First-principles data

Calculations on In2GaAlTe4 [C2] with DFT (LDA) yield a volume per atom of 30.8 Å³/atom. With DFT-r2SCAN, we obtain for LiAg3Sr4As4 [I-42m] a volume per atom of 24.3 Å³/atom. Experiment gives NaYS2 (R-3m) a volume of 22.49 Å³/atom (302 K, diffraction). With DFT-r2SCAN, we obtain for NaYS2 [P-3m1] a volume per atom of 23.1 Å³/atom. Calculations on CsRbLi2Zn2S4 [C2] with DFT-PBEsol yield a volume per atom of 22.3 Å³/atom. Calculations on Y5LuN6 [C2/m] with PET-MAD-S 1.6 (machine-learned potential) yield a volume per atom of 14.5 Å³/atom. Experiment gives BaCu2GeS4 (P31) at ambient pressure a volume of 21.65 Å³/atom (diffraction). Calculations on BaCu2GeS4 [P3121] (at 1 GPa) with PET-OMat-S (machine-learned potential) yield a volume per atom of 21.7 Å³/atom. Experiment gives ZnS (F-43m) a volume of 19.09 Å³/atom (diffraction). Calculations on zinc blende ZnS with PET-OMat-S (machine-learned potential) yield a volume per atom of 20.2 Å³/atom. Calculations on MgCuZn2 [I-4m2] with DFT (LDA) yield a volume per atom of 13.6 Å³/atom. Calculations on RbPbIrH6 [P3m1] with DFT-PBEsol yield a volume per atom of 13.9 Å³/atom. Calculations on Li3Ag2HgAt6 [P31m] with DFT-r2SCAN yield a volume per atom of 39.6 Å³/atom. With PET-OMAD-S+D3(BJ) (machine-learned potential), we obtain for Zn2Ga2S5 [P-3m1] a volume per atom of 18.3 Å³/atom. Calculations on Na4ZnAsP [R3m] with DFT-r2SCAN yield a volume per atom of 25.8 Å³/atom. Calculations on CsRbV2N4 [F-43m] (+2% [110] uniaxial strain) with PET-OMAD-S (machine-learned potential) yield a volume per atom of 17.7 Å³/atom. Measurements on unstrained InSb (F-43m) find a volume of 33.98 Å³/atom (diffraction). Calculations on wurtzite InSb [P6_3mc] (-3% isotropic strain within the (0001) plane) with PET-OMAD-S (machine-learned potential) yield a volume per atom of 33.2 Å³/atom. In experiments on ScAuSi (P-6m2), the volume is 17.42 Å³/atom (diffraction). With MS2, we obtain for ScAuSi [F-43m] a volume per atom of 19.4 Å³/atom. With PET-OMAD-S (machine-learned potential), we obtain for Ga4SnSb2Te [I-42m] a volume per atom of 28.9 Å³/atom. Calculations on Y2CuAu [Fm-3m] with DFT-r2SCAN yield a volume per atom of 22.0 Å³/atom. Calculations on In2Ga5Sb7 [R3m] with HSEsol yield a volume per atom of 29.7 Å³/atom. Experiment gives NO2 (P21/c) at ambient pressure a volume of 13.54 Å³/atom (228 K, diffraction). With r²SCAN+D3(BJ), we obtain for NO2 [P-1] (at 8 GPa) a volume per atom of 9.8 Å³/atom. Experiment gives PbO (P4/nmm) a volume of 19.67 Å³/atom (182 K, diffraction). With vdW-DF2, we obtain for PbO [I4/m] a volume per atom of 25.4 Å³/atom. Calculations on GaAl2PAs2 [P3m1] (+2.4% isotropic strain within the (0001) plane) with DFT-HSE06 yield a volume per atom of 22.8 Å³/atom. Calculations on Ti3Ru2Zn [P4/mmm] with N12 yield a volume per atom of 14.4 Å³/atom. With optB88-vdW, we obtain for Hf2ZrS5Se [Cm] a volume per atom of 22.7 Å³/atom. Calculations on Au2SbCuIn2 [P-4m2] with DFT-HSE06 yield a volume per atom of 22.7 Å³/atom. In the lab, Mg3BN3 (P63/mmc) shows a volume of 12.46 Å³/atom (diffraction). With DFT (LDA), we obtain for Mg3BN3 [P4/mmm] a volume per atom of 10.3 Å³/atom. In the lab, AuLi3 (Fm-3m) shows a volume of 15.64 Å³/atom (diffraction). With SCAN, we obtain for AuLi3 [Pm-3m] a volume per atom of 14.8 Å³/atom. Measurements on In2O3 (R-3c) at ambient pressure find a volume of 12.61 Å³/atom (diffraction). With DFT-PBEsol, we obtain for In2O3 [P6_3/mmc] (under an applied pressure of 2 GPa) a volume per atom of 13.3 Å³/atom. Calculations on BaRh2As [R-3m] with DFT-PBEsol yield a volume per atom of 21.5 Å³/atom. Calculations on AgAuIn2S4 [I-4] with PET-OMat-S (machine-learned potential) yield a volume per atom of 25.0 Å³/atom. With DFT-r2SCAN, we obtain for Sr6ZrSe8 [Fm-3m] a volume per atom of 31.7 Å³/atom. Calculations on KLiHgS2 [I-4m2] with PET-MAD-S 1.6 (machine-learned potential) yield a volume per atom of 23.4 Å³/atom. Calculations on HfMo5Ga2 [P-4m2] with DFT-HSE06 yield a volume per atom of 15.6 Å³/atom.